Compound & Space group & Method & Result & measured \\
\hline
Sr2MnSbO6 & No. 87 & HSE & calculated direct band gap 2.76 eV & - \\
BeSiAsP & No. 9 & r²SCAN & calculated direct band gap 1.35 eV & - \\
Nb2S9 & No. 2 & HSE & calculated direct band gap 2.07 eV & - \\
YAlO3 & No. 62 & PBE0 & calculated direct band gap 8.22 eV; calculated SOC-corrected band gap 8.18 eV; crystal density 5.37 g/cc; ΔE vs. competing phases 6 meV per atom & density = 5.35 g/cm³ (orthorhombic, single crystal, undoped) \\
SrGe(PO4)2 & C2/m & HSE & calculated direct band gap 6.67 eV; crystal density 3.92 g/cc; ΔE vs. competing phases -17 meV per atom & - \\
defect chalcopyrite ZnGa2Te4 & No. 82 & HSE & calculated direct band gap 1.94 eV & band gap = 1.35 eV (defect chalcopyrite, 298 K) \\
NiWO4 & No. 13 & HSE & calculated direct band gap 4.20 eV; crystal density 7.94 g/cc; ΔE vs. competing phases -46 meV per atom & NiWO4 (P2/c): smallest direct gap = 3.0 eV (nanostructure, UV-Vis-NIR absorbance) \\
CsSb2S4 & No. 2 & HSE06+D3 & calculated direct band gap 2.22 eV; calculated SOC-corrected band gap 1.74 eV; crystal density 4.53 g/cc; ΔE vs. competing phases -20 meV per atom & band gap = 2.05 eV (experimental gap quoted from McCarthy and Kanatzidis) \\
zinc-blende BePo & - & HSE & calculated direct band gap 2.53 eV & - \\
chalcopyrite CdGeAs2 & No. 122 & HSE & calculated direct band gap 0.44 eV; crystal density 5.49 g/cc; ΔE vs. competing phases -24 meV per atom & band gap = 0.53 eV (0 K), density = 5.6 g/cm³ (crystalline state) \\
K3Cu3P2 & No. 166 & HSE & calculated direct band gap 2.08 eV & - \\
Rb5AgI4 & No. 139 & HSE & calculated direct band gap 2.25 eV & - \\
ferrielectric CuInP2S6 & - & HSE & calculated direct band gap 2.65 eV & - \\
TaSBr & No. 216 & HSE & calculated direct band gap 1.20 eV & - \\
Ga2Si2O7 & P21/c & HSE & calculated direct band gap 5.86 eV & - \\
AlN & F-43m & HSE & calculated direct band gap 5.55 eV & AlN (F-43m): smallest direct gap = 5.93 eV (film, spectroscopic ellipsometry) \\